[PBE] orthorhombic HfCrC in Pnma, in the unit cell of HfMoC: mean nearest-neighbour (NN) spacing = 2.085 Å, ⟨d⟩ from the Cr site to its 3 NNs = 1.992 Å
[PBEsol] trigonal Ga5AlN6 in P3m1, uniaxial strain ∥ [11-20]: +1%: CBM effective mass = 0.19 mₑ
[GFN1-xTB (tight binding)] SnSi6C7 in R3m: calculated bandgap energy = 2.01 eV
[PBEsol] orthorhombic Sc5Nb in Pmm2: formation enthalpy = 0.09 eV/atom
[PBE+U] orthorhombic Sr4HfCr3O12 in Cmmm: lattice parameter along the a axis = 7.813 Å, b-axis lattice constant = 15.71 Å, c = 4.020 Å
[rigid-ion Morse (force field)] orthorhombic Al2O3 in Pna21: atomic volume = 8.7 Å^3/atom; vs measured: volume 9.03 Å³/atom (diffraction)
[PBE] tetragonal LaNbO4 in I41/a, biaxially strained by -1% in the (001) plane: calculated direct gap E_g,dir = 4.266 eV; vs measured: unstrained LaNbO4 (monoclinic fergusonite, C2/c): band gap 4.35 eV (powder, UV-vis diffuse reflectance)
[MACE-MPA-0 (machine-learned potential)] monoclinic SiGe2P4 in P21/m: lowest optical phonon frequency at Γ (imaginary shown as negative) = -110.9 cm⁻¹
[PBE] tetragonal VSi2 in I4/mmm: atomic volume = 12.9 Å^3/atom; vs measured: VSi2 (P6422): volume 12.82 Å³/atom (diffraction)
[PBEsol] 10H-ZnS, biaxially strained by -0.8% in the (10-10) plane: E_strained − E_unstrained = 1.357 meV per atom, mean in-plane stress σ_∥ (positive = tensile) = -1.198 GPa
[HSE06@PBE] tetragonal ordered RbCaAs0.5Sb0.5 in P4mm, (001)-plane biaxial strain: +1.5%, cell clamped out of plane: calculated direct gap E_g,dir = 2.054 eV
[PBEsol] B20 NiSi in P213: atomic volume = 11.2 Å^3/atom; vs measured: NiSi (Pnma): volume 12.15 Å³/atom (diffraction)